{"compound": "(100) BeAg2SnS4 surface", "space_group": "#121", "system": "13.1 Å film", "method": "HSE06", "calculated band gap [eV]": 1.58}
{"compound": "La8AgSn2", "space_group": "#12", "method": "r²SCAN+rVV10", "calculated band gap [eV]": 0.00}
{"compound": "(110) ZrTa2NbN4 surface", "space_group": "#99", "system": "4.4 Å film", "method": "HSE06", "calculated band gap [eV]": 0.00}
{"compound": "HfTaNbTe6", "space_group": "#8", "method": "SOGGA", "calculated band gap [eV]": 0.00}
{"compound": "Mg4SnTe4Se", "space_group": "Cm", "method": "HSE06", "calculated band gap [eV]": 2.01}
{"compound": "KLiBr2", "space_group": "#63", "method": "HSE06", "calculated band gap [eV]": 5.56}
{"compound": "Ga4SbAs3", "space_group": "Amm2", "method": "HSE06", "calculated band gap [eV]": 0.81, "expt.": "GaAs0.75Sb0.25 (alloy, F-43m): band gap = 1.08 eV (film, 300 K, photoemission)"}
{"compound": "(010) TaNb2Mo3 surface", "space_group": "#38", "system": "9.6 Å film", "method": "PBEsol", "calculated band gap [eV]": 0.00}
{"compound": "In2Al5GaTe4S4", "space_group": "#8", "method": "r²SCAN+D4", "calculated band gap [eV]": 0.29}
{"compound": "TiNbMo2N4", "space_group": "#187", "method": "HSE06", "calculated band gap [eV]": 0.00}
{"compound": "(010) ZrPd2Si2 surface", "space_group": "#36", "system": "16.8 Å film", "method": "HSE12s", "calculated band gap [eV]": 0.00}
{"compound": "HfV2P", "space_group": "Cmcm", "system": "(100) surface, 5.0 Å film", "method": "r²SCAN+SOC", "calculated band gap [eV]": 0.00}
{"compound": "Pt2Co3Cu3", "space_group": "C222", "method": "PBEsol+DMFT", "calculated band gap [eV]": 0.00}
{"compound": "Nb3W", "space_group": "R-3m", "system": "(0001) surface, 3.7 Å film", "method": "LDA", "calculated band gap [eV]": 0.00}
{"compound": "(111) Na2PdH6 surface", "space_group": "#225", "system": "12.5 Å film", "method": "HSE12s", "calculated band gap [eV]": 4.16}
{"compound": "MnCu3Al4", "space_group": "#123", "method": "PBEsol+DMFT", "calculated band gap [eV]": 0.00}
{"compound": "K5AuI4", "space_group": "I4/mmm", "method": "HSEsol", "calculated band gap [eV]": 3.43}
{"compound": "(101) Rh5Al surface", "space_group": "#123", "system": "10.6 Å film", "method": "r2SCAN", "calculated band gap [eV]": 0.00}
{"compound": "HgZnS2", "system": "(11-20)-cut slab, about 8 Å thick (on the ordered crystal's own axes), with Se for the outermost S", "method": "HSE06", "calculated band gap [eV]": 2.38}
{"compound": "(100) CaTi2WO8 surface", "space_group": "#12", "system": "3.5 Å film", "method": "MGGAC", "calculated band gap [eV]": 1.34}
{"compound": "(11-20) GeSi6C surface", "space_group": "#160", "system": "5.5 Å film", "method": "PBEsol", "calculated band gap [eV]": 0.00}
{"compound": "MgIrZn", "system": "(110)-cut slab, about 9 Å thick, with Cd for the outermost Mg", "method": "HISS+SOC", "calculated band gap [eV]": 0.00}
{"compound": "(110) Ta5Ru surface", "space_group": "#123", "system": "11.3 Å film", "method": "HSE06", "calculated band gap [eV]": 0.00}
{"compound": "FeCo2Ni", "space_group": "R3m", "system": "(11-20) surface, 6.2 Å film", "method": "HSE06", "calculated band gap [eV]": 0.00}
{"compound": "BaBF5", "space_group": "Pmn21", "method": "HSE06", "calculated band gap [eV]": 9.84}
{"compound": "(001) Pd4Au3In2 surface", "space_group": "#12", "system": "8.3 Å film", "method": "r2SCAN", "calculated band gap [eV]": 0.00}
{"compound": "Cs2SnBrI3", "space_group": "Immm", "system": "(100) surface, 14.4 Å film", "method": "HSE06", "calculated band gap [eV]": 1.79}
{"compound": "(11-20) NaRhS2 surface", "space_group": "#164", "system": "9.0 Å film", "method": "HSE06", "calculated band gap [eV]": 1.15}
{"compound": "FeAl", "space_group": "Imma", "system": "(001) surface, 8.2 Å film", "method": "HSE06", "calculated band gap [eV]": 0.00, "expt.": "bulk FeAl (Pm-3m): band gap = 0 eV (metallic, no gap)"}
{"compound": "(11-20) TaNbC2 surface", "space_group": "#160", "system": "4.6 Å film", "method": "HSE12s+SOC", "calculated band gap [eV]": 0.00}
{"compound": "WMo2Se4Te2", "space_group": "#8", "system": "two-dimensional crystal, 2 layers", "method": "r2SCAN", "calculated band gap [eV]": 0.99}
{"compound": "(100) Mo2Sb3 surface", "space_group": "#12", "system": "5.9 Å film", "method": "HSE06", "calculated band gap [eV]": 0.00}